Calculated properties

formula  symmetry  case  measured  method  remark  theoretical band gap E_g [eV]
Pb2Sn4S3Se3  Pm  -1.5% uniaxial strain along [001], other dimensions held  -  rSCAN  -  0.58
YbMn2Sb2  P-3m1, trigonal  (0001) biaxial strain, ε = -3%  unstrained YbMn2Sb2 (P-3m1): band gap 0.4 eV (single crystal, thermal activation of resistance)  WC  -  0.00
Sc2InN3  I4/mmm, tetragonal  -  -  PBE  -  0.57
MgSnF4  Pmn21  -  -  HSE06@PBE  -  4.76
GaSc5N6  P-6m2, hexagonal  -  -  HSE06  -  2.10
Ti3PtAl4  Pm, monoclinic  -  -  LDA  -  0.00
tetragonal zirconia  -  at a pressure of 8 GPa  ZrO2 (tetragonal, P42/nmc) at ambient pressure: band gap 5.8 eV  PBEsol  doubtful  3.99
K2TaNbO6  R3m, rhombohedral  (0001) biaxial strain, ε_∥ = -2.25%, ε_⊥ = 0  unstrained KTa0.5Nb0.5O3 (alloy): band gap 3.6 eV  HSE06  doubtful: the cell may not be fully relaxed  3.33
In8Te2Se5S  -  free-standing 2D crystal, uniaxial ΔL/L_0 = +3% along the in-plane direction orthogonal to a shortest lattice vector  -  PBE+D3(BJ)  -  1.34
MgCd3S2Se2  Amm2, orthorhombic  (010) biaxial strain, ε = -2.4%  -  HSE06  -  2.19
CoNiF4  Cmmm  +3.6% shear strain between [001] and [010]  -  PBE  -  0.51
zincblende silver bromide  -  -  AgBr (phase not stated): band gap 2.7 eV (50 K)  HSE06  -  2.43
alpha-quartz GeO2  P3221  -  band gap 6.6 eV (hexagonal, quartz type)  PBE0@PBE  -  5.82
ordered Sn0.75Si0.25O2  Cmmm, orthorhombic  +3% strain along the [001] axis, no transverse cell relaxation  -  HSE06@PBE  -  2.30
GaBNP  P-6m2, hexagonal  (0001) biaxial strain, ε = -2.4%  -  HSE06@PBE  -  0.56
W3TaS7Se  P3m1  -  -  LDA  -  0.00